DFT results

formula & space group & case & method & remark & result & experimental value \\
\hline
Mg2TiO4 & P4122 & -4.5% biaxial strain in the (001) plane & r2SCAN & doubtful & directional harmonic mean hole mass ⟨1/m$_h$*⟩⁻¹ 1.849 mₑ & - \\
BiMnMoO$_6$ & C2, monoclinic & - & PBE+U & - & largest single-site spin moment (m$_{max}$) 3.930 μB & - \\
zinc-blende CdSe & F-43m & - & PW91 & - & average volume per atom 29.2 Å³ per atom & CdSe (P63mc): volume 28.05 Å³/atom (diffraction) \\
BaIn$_2$ & P4/nmm, tetragonal & uniaxial [110] strain of -3% & PBEsol & - & uniaxial normal stress (compression negative) -1.334 GPa & - \\
Ge$_4$TiSnO$_8$ & P2/m, monoclinic & - & PBE & doubtful & directional harmonic mean hole mass ⟨1/m$_h$*⟩⁻¹ 1.244 mₑ & - \\
Mo$_2$Nb$_4$C$_3$N$_3$ & P3m1, trigonal & - & PBE & - & ρ 8.361 g/cc; mean nearest-neighbour distance 2.181 Å; unit-cell parameter a 2.986 Å; unit cell dimension c 16.50 Å; ⟨d⟩ from the Mo site to its 6 NNs 2.176 Å & - \\
IrPdNi2Si2Ge2 & Pm & - & PBEsol & - & shortest Si–neighbor distance in the first coordination shell 2.288 Å; maximum first-shell bond length around silicon 2.746 Å & - \\
Rb$_4$Au$_7$Sn$_2$ & R-3m, rhombohedral & uniaxial [0001] strain of +1.5% & PET-OMat-S (machine-learned potential) & - & energy relative to the unstrained structure 0.989 meV atom⁻¹; uniaxial normal stress (compression negative) 0.656 GPa & - \\
rhombohedral antimony & R-3m, rhombohedral & - & PBEsol & - & lowest zone-centre optic mode frequency (negative when imaginary) 92.65 cm⁻¹ & - \\
LaPb$_2$TaO$_6$ & C2/m, monoclinic & - & HSE06@PBE & - & calculated E$_{gap}$ 2.89 eV & - \\
GaIn$_2$BN$_4$ & Cm, monoclinic & - & PBE & - & shortest N–neighbor distance in the first coordination shell 1.504 Å; maximum first-shell bond length around nitrogen 2.134 Å & - \\
half-Heusler ScPtSb & F-43m, cubic & - & PBE & - & directional harmonic mean hole mass ⟨1/m$_h$*⟩⁻¹ 0.196 mₑ & - \\
LaCeBr6 & P-6 & - & PBE & - & unit-cell parameter a 8.178 Å; unit cell dimension c 4.429 Å; ρ 4.910 g/cc; mean nearest-neighbour distance 3.078 Å; shortest Br–neighbor distance in the first coordination shell 3.068 Å; maximum first-shell bond length around bromine 3.727 Å & - \\
B$_4$PAsSb$_2$ & P3m1, trigonal & - & PBEsol & - & elastic constant C$_{33}$ 335.7 GPa; elastic constant C$_{44}$ 85.38 GPa; VRH Poisson's ratio 0.170; Vickers hardness predicted by an empirical model 15.93 GPa; isotropic aggregate V$_P$ 7.036 km s⁻¹; transverse acoustic velocity v$_T$ in polycrystalline form 4.437 km s⁻¹ & - \\
ordered In$_{0.75}$Al$_{0.25}$P$_{0.5}$As$_{0.5}$ & C2, monoclinic & - & PBEsol & - & average volume per atom 25.3 Å³ per atom & - \\
double perovskite LiLa$_2$RuO$_6$ & - & -2.25% (010) biaxial strain, out-of-plane dimension fixed & PBE & - & mean nearest-neighbour distance 2.050 Å; shortest Ru–neighbor distance in the first coordination shell 1.948 Å; maximum first-shell bond length around ruthenium 1.969 Å & - \\